LiNbO3-type LiTaO3: calculated and measured properties

### Transverse speed of sound
| source | value | notes |
|---|---|---|
| AM05 | 3.42 km/s | calculated |
| vdW-DF | 3.26 km/s | calculated |
| PBE | 3.369 km/s | calculated |
| revPBE | 3.24 km/s | calculated |
| rev-vdW-DF2 | 3.47 km/s | calculated |
| optB86b-vdW | 3.47 km/s | calculated |
| BLYP | 3.33 km/s | calculated |
| PET-OMAD-S (machine-learned potential) | 3.459 km/s | calculated |
| PBE+D3 | 3.44 km/s | calculated |
| PBEsol | 3.451 km/s | calculated |
| r2SCAN | 3.532 km/s | calculated |
| LDA | 3.51 km/s | calculated |
| rVV10 | 3.48 km/s | calculated |
| MS2 | 3.51 km/s | calculated |
| expt. | 3.6 km/s | - |

### Thermal expansion at 300 K
| source | value | notes |
|---|---|---|
| PBEsol | 11.04 10⁻⁶/K | calculated |
| PET-OMAD-S (machine-learned potential) | 10.93 10⁻⁶/K | calculated |
| r2SCAN | 11.3 10⁻⁶/K | calculated |
| expt. | 16.1 10⁻⁶/K | single crystal, along a, 298 K, linear term of polynomial fit, 25 C reference, X-ray diffraction |
| expt. | 15.4 10⁻⁶/K | single crystal, in the basal plane, 298 K, Y axis, linear term of polynomial fit, 25 C reference, X-ray diffraction |

### Lattice constant a
| source | value | notes |
|---|---|---|
| BLYP | 5.232 Å | calculated |
| r2SCAN | 5.137 Å | calculated |
| MS2 | 5.124 Å | calculated |
| optB86b-vdW | 5.151 Å | calculated |
| vdW-DF2 | 5.237 Å | calculated |
| rVV10 | 5.187 Å | calculated |
| AM05 | 5.155 Å | calculated |
| HSE06 | 5.139 Å | calculated |
| r²SCAN+D4 | 5.124 Å | calculated |
| LAK | 5.161 Å | calculated |
| PBE0 | 5.137 Å | calculated |
| PBE | 5.192 Å | calculated |
| LDA | 5.076 Å | calculated |
| PBEsol | 5.144 Å | calculated |
| expt. | 5.152 Å | stoichiometric composition |
| expt. | 5.154 Å | rhombohedral R3c |
| expt. | 5.153 Å | rhombohedral |
| expt. | 5.159 Å | rhombohedral |

### Longitudinal speed of sound
| source | value | notes |
|---|---|---|
| r2SCAN | 5.88 km/s | calculated |
| vdW-DF2 | 5.77 km/s | calculated |
| PET-MAD-S 1.6 (machine-learned potential) | 5.729 km/s | calculated |
| optB86b-vdW | 5.81 km/s | calculated |
| BLYP | 5.58 km/s | calculated |
| revPBE | 5.42 km/s | calculated |
| PBEsol | 5.81 km/s | calculated |
| revPBE+D3 | 5.77 km/s | calculated |
| AM05 | 5.67 km/s | calculated |
| vdW-DF | 5.546 km/s | calculated |
| rev-vdW-DF2 | 5.8 km/s | calculated |
| PET-OMat-S (machine-learned potential) | 5.718 km/s | calculated |
| PBE | 5.639 km/s | calculated |
| LDA | 5.886 km/s | calculated |
| expt. | 6.19 km/s | - |
| expt. | 6.16 km/s | - |

### Polarization
| source | value | notes |
|---|---|---|
| r2SCAN | 61.4 μC/cm² | calculated |
| expt. | 50 μC/cm² | spontaneous polarisation, lithium niobate type, maximum value |

### Debye temperature
| source | value | notes |
|---|---|---|
| r2SCAN | 531 K | calculated |
| optB88-vdW | 520 K | calculated |
| PBE0 | 534 K | calculated |
| PBE | 501.7 K | calculated |
| revPBE+D3 | 515 K | calculated |
| r²SCAN+rVV10 | 537 K | calculated |
| vdW-DF-cx | 521 K | calculated |
| PBE+D3 | 516 K | calculated |
| optB86b-vdW | 520 K | calculated |
| LDA | 533.8 K | calculated |
| HSE06 | 533 K | calculated |
| rVV10 | 517 K | calculated |
| revPBE | 478 K | calculated |
| PBEsol | 519 K | calculated |
| expt. | 527.6 K | trigonal, 298 K, from elastic constants, Hill average of single-crystal elastic constants |
| expt. | 452 K | diffraction, tantalum-rich crystal, X-ray Debye-Waller factor |
| expt. | 504 K | from elastic constants, tantalum-rich crystal |

### C11
| source | value | notes |
|---|---|---|
| SevenNet-l3i5+D3(BJ) (machine-learned potential) | 217.3 GPa | calculated |
| PET-OMat-S (machine-learned potential) | 219.9 GPa | calculated |
| PBE | 222.8 GPa | calculated |
| CHGNet 0.3.0 (machine-learned potential) | 180.3 GPa | calculated |
| SevenNet-0 (machine-learned potential) | 197.2 GPa | calculated |
| vdW-DF | 215 GPa | calculated |
| PET-OMAD-S (machine-learned potential) | 229.5 GPa | calculated |
| r2SCAN | 241.5 GPa | calculated |
| MACE-MPA-0 (machine-learned potential) | 217.6 GPa | calculated |
| PBEsol | 234.8 GPa | calculated |
| PET-MAD-S 1.6 (machine-learned potential) | 231.3 GPa | calculated |
| SevenNet-l3i5 (machine-learned potential) | 210.1 GPa | calculated |
| LDA | 249.2 GPa | calculated |
| MACE-MPA-0+D3(BJ) (machine-learned potential) | 234.8 GPa | calculated |
| expt. | 228 GPa | single crystal, 298 K, constant field |

### Density
| source | value | notes |
|---|---|---|
| r²SCANh | 7.51 g/cm³ | calculated |
| PBE | 7.232 g/cm³ | calculated |
| r2SCAN | 7.45 g/cm³ | calculated |
| r²SCAN+U | 7.45 g/cm³ | calculated |
| derived from the RPA on the volume (on r²SCAN's orbitals) | 7.51 g/cm³ | calculated |
| HSE06 | 7.455 g/cm³ | calculated |
| PBEsol | 7.442 g/cm³ | calculated |
| LDA | 7.666 g/cm³ | calculated |
| r²SCAN+D4 | 7.5 g/cm³ | calculated |
| PBE0 | 7.46 g/cm³ | calculated |
| r²SCAN+rVV10 | 7.53 g/cm³ | calculated |
| expt. | 7.454 g/cm³ | trigonal, 298 K, X-ray density |
| expt. | 7.43 g/cm³ | - |
| expt. | 7.46 g/cm³ | trigonal (3m), single crystal |

### Poisson's ratio
| source | value | notes |
|---|---|---|
| LDA | 0.219 | calculated |
| MACE-MPA-0 (machine-learned potential) | 0.214 | calculated |
| PBEsol | 0.219 | calculated |
| PET-MAD-S 1.6 (machine-learned potential) | 0.216 | calculated |
| CHGNet 0.3.0 (machine-learned potential) | 0.248 | calculated |
| PET-OMat-S (machine-learned potential) | 0.22 | calculated |
| r2SCAN | 0.218 | calculated |
| SevenNet-l3i5+D3(BJ) (machine-learned potential) | 0.262 | calculated |
| PET-OMAD-S (machine-learned potential) | 0.217 | calculated |
| PBE | 0.221 | calculated |
| vdW-DF | 0.236 | calculated |
| MACE-MPA-0+D3(BJ) (machine-learned potential) | 0.216 | calculated |
| expt. | 0.207 | trigonal, 298 K, Hill average of measured adiabatic single-crystal elastic constants |

### C12
| source | value | notes |
|---|---|---|
| PET-OMat-S (machine-learned potential) | 48.77 GPa | calculated |
| SevenNet-l3i5 (machine-learned potential) | 59.4 GPa | calculated |
| MACE-MPA-0 (machine-learned potential) | 48.07 GPa | calculated |
| SevenNet-0 (machine-learned potential) | 53.38 GPa | calculated |
| SevenNet-l3i5+D3(BJ) (machine-learned potential) | 66.53 GPa | calculated |
| PBE | 50.12 GPa | calculated |
| vdW-DF | 54.89 GPa | calculated |
| PET-MAD-S 1.6 (machine-learned potential) | 49.09 GPa | calculated |
| CHGNet 0.3.0 (machine-learned potential) | 46.69 GPa | calculated |
| PET-OMAD-S (machine-learned potential) | 51.26 GPa | calculated |
| PBEsol | 51.16 GPa | calculated |
| r2SCAN | 53.35 GPa | calculated |
| MACE-MPA-0+D3(BJ) (machine-learned potential) | 54.31 GPa | calculated |
| LDA | 57.95 GPa | calculated |
| expt. | 47 GPa | single crystal, 298 K, constant field |
| expt. | 46.43 GPa | 296 K, ultrasonic velocities |
| expt. | 46.5 GPa | at constant electric field, at about 296 K, from ultrasonic velocities, on a single crystal |
| expt. | 46.53 GPa | 296 K, ultrasonic velocities |